{"formula": "hexagonal CrPt3", "sg": "P63/mmc", "case": "↑↑ spin arrangement", "experiment": "CrPt3 (Pm-3m): net moment = 0.63 μB/atom (from the magnetisation, on an annealed alloy)", "xc": "OFR2", "magnetic moment [μB/atom]": 0.7}
{"formula": "Na2CoS2", "sg": "Ibam", "xc": "HISS", "remark": "doubtful: it relaxed to a cell whose proportions differ from the given one's by over 8%", "magnetic moment [μB/atom]": 0.6}